Ce2MnCuSi4 [Amm2, orthorhombic] was studied in PBEsol+SOC, where its net moment equals 0.15 μB per atom. Fe5Pt4Ni4 [I4/m, tetragonal] (under an applied pressure of 8 GPa) was studied in EAM (force field), where its volume equals 11.4 Å³ per atom. Within r2SCAN, titanite-type CaSi2O5 [C2/c, monoclinic] is found to have a volume of 10.1 Å³ per atom. Experimentally, it has a volume of 10.00 Å³/atom (diffraction). Sr3Rh7Cu2 [R-3m, rhombohedral] (under an applied pressure of 5 GPa) was studied in HSE06, where its volume equals 17.1 Å³ per atom. Within PBEsol, TiV2CrC4 [R3m, rhombohedral] (in the ZrV2CrC4 lattice) is found to have a mean distance to the nearest neighbour of 2.108 Å and a mean distance from the Ti site to its 6 nearest neighbours of 2.169 Å. Hf5Ti3Ta6 [Pm, monoclinic] was studied in PBEsol, where its energy of formation equals 0.11 eV per atom. Within SevenNet-0+D3(BJ) (machine-learned potential), Na2SrBe2F8 [R-3m] is found to have a shear modulus (Hill average) of 17.55 GPa, a Young's modulus (Hill average) of 47.47 GPa, an elastic constant C11 of 78.05 GPa, an elastic constant C12 of 39.33 GPa, an elastic constant C13 of 35.16 GPa and an elastic constant C33 of 112.7 GPa. CaAg5AlGa [Cmcm, orthorhombic] was studied in PET-OMat-S (machine-learned potential), where its bulk modulus equals 64 GPa. Within DD-PBE0, Cd3Zn5S4Se4 [P3m1] (at 6 GPa) is found to have a calculated band gap of 2.04 eV. Within mTASK, C3Se8 [P-1, triclinic] is found to have a calculated smallest direct gap of 1.938 eV. AgCuCdSiTe4 [I-4, tetragonal] was studied in r2SCAN, where its mean electron mass equals 0.08 electron masses. Nb3Pt5 [P4/mmm, tetragonal] was studied in PET-OMat-S (machine-learned potential) (remark: without LO-TO splitting), where its top optical phonon equals 217 cm⁻¹. Within r2SCAN, NaAg2InCl6 [R3] is found to have a bulk modulus of 34 GPa. Within r2SCAN, NbAgCu4 [F-43m] is found to have a bulk modulus of 170 GPa. Sr3MnN3 [P63/m, hexagonal] ((0001) in-plane biaxial strain of -0.5%) was studied in HSE06, where its calculated band gap equals 0.00 eV. Within PBEsol, CaK2Se2 [P-3m1, trigonal] ((10-10) in-plane biaxial strain of +0.8%) is found to have an energy relative to the unstrained cell of 0.187 meV/atom and a mean in-plane stress, positive in tension of 0.268 GPa. Within PET-OMat-S (machine-learned potential), ScAgSn2Se4 [P-1, triclinic] (P-1-type ordering) is found to have a shear modulus (Hill average) of 14.68 GPa, a Young's modulus (Hill average) of 39.38 GPa, a highest zone-centre vibration of the computed cell of 213.7 cm⁻¹, an energy relative to the P2/m order of -26.52 meV/atom, a Poisson's ratio (Hill average) of 0.341 and a longitudinal speed of sound in a polycrystal of 3.247 km/s. Within LDA, CeFeC2 [Cc, monoclinic] is found to have a calculated band gap of 0.00 eV. LaY2Co4Ga2 [C2/m, monoclinic] (+2.25% uniaxial deformation along [001]) was studied in GAM, where its density of states within about 0.2 eV of the Fermi level equals 1.053 states/eV per atom, its spin polarisation near the Fermi level equals -37.59 % and its largest spin moment on one atom equals 1.368 μB. Co2AgCuAl6 [P3m1] (at 12 GPa) was studied in LDA, where its density of states within about 0.2 eV of the Fermi level equals 0.336 states/eV per atom. Cd5OTe4 [I-4m2] (-3.6% uniaxial strain along [001]) was studied in PBE0, where its calculated smallest direct gap equals 1.966 eV. Within MS-PBEl, Mn3Cd11 [C2/m] (remark: doubtful: it includes the strain energy of another functional's geometry) is found to have an energy of formation of 0.10 eV per atom. PrCoSi [P4/nmm] was studied in HSE06, where its calculated band gap equals 0.00 eV. Pd8Ni3Pt [P1, triclinic] (-0.8% uniaxial deformation along [100]) was studied in PET-OMat-S (machine-learned potential), where its volume equals 14.4 Å³ per atom.